First-principles data

zinc blende cadmium monosulfide, Mg substitutional on Cd (Mg_Cd), 1/16 substitution; DFT (PBE); calculated max. energy gap near EF: 1.239 eV; calculated E_gap (HOMO-LUMO): 1.239 eV [measured: undoped CdS (zincblende, F-43m): band gap 2.4 eV (300 K, direct)]
Si7C in P-43m; GFN1-xTB (tight binding); electronic DOS in a window of about ±0.4 eV centered on the Fermi energy: 0.214 states/eV per atom; max. Γ phonon freq. (computed cell): 465.8 cm⁻¹; mixing energy relative to C and Si in the Fd-3m structure: 172.6 meV atom⁻¹
wurtzite indium monoarsenide, neutral As on the In site (As_In), 36-atom supercell; r2SCAN meta-GGA; mean radial shift ⟨Δr⟩ of the defect's first neighbours (negative if inward): -0.022 Å; max. displacement of host atoms: 0.037 Å
θ-tantalum(III) nitride, neutral N vacancy defect (Vac_N), Ta-rich environment, 36 atoms per supercell; PET-OMat-S (machine-learned potential); defect formation enthalpy ΔHf: 1.49 eV
ZrTiO4 in Pmc21, (110) surface, 3.6 Å film; DFT (PBE) (remark: doubtful: it includes the strain energy of another functional's geometry); surface energy γ: 0.41 J/m^2
Nb2WCN2 in P3m1, O substitutional on N (O_N) (next to 6 Nb), 1/8 substitution; DFT (PBE); electronic DOS in a window of about ±0.4 eV centered on the Fermi energy: 0.125 states/eV per atom
AgAl3 in P-6m2, (11-20) facet, 4.3 Å slab; PET-MAD-S 1.6 (machine-learned potential); surface energy γ: 1.05 J/m^2
D019 Fe3Ga, (0001) facet, 8.2 Å slab; PW91; magnetic moment: 1.73 Bohr magnetons per atom
PdCo3Si8 in Cmmm; r2SCAN+rVV10; electronic DOS in a window of about ±0.4 eV centered on the Fermi energy: 0.238 states/eV per atom
RbTlO in P4/nmm, (100) facet, 10.2 Å slab; HSE06@PBE; calculated minimum direct band gap: 1.946 eV
CuZn2GaS4 in I-42m, neutral Ga-on-Cu antisite, 32-atom cell, from the pure elements; PET-OMAD-S (machine-learned potential); defect formation enthalpy ΔHf: 1.85 eV
Nb2CN in C2/m, (100) facet, 6.7 Å slab; DFT (PBE); electronic DOS in a window of about ±0.2 eV centered on the Fermi energy: 0.453 states/eV per atom
plumbous iodide in Cmce, ultrathin sheet, 1 monolayer; HSE06@PBE; calculated minimum direct band gap: 3.579 eV [measured: PbI2 (R-3m): band gap 2.98 eV (film, 1 layer, scanning tunnelling spectroscopy)]
V2PAsS6 in Cm, ultrathin sheet, 1 monolayer; PBE+D3(BJ); cleavage energy: 0.39 J/m^2
elemental phosphorus, substitutional Ge (Ge_P) in a sheet, 1/32 substitution; r2SCAN meta-GGA; conduction band minimum below the vacuum level: 5.18 eV
WGeSi, (010) surface slab, ~8 Å thick ({001} of the parent tetragonal lattice), outermost Ge replaced by Pd; DFT-LDA; electron work function: 4.59 eV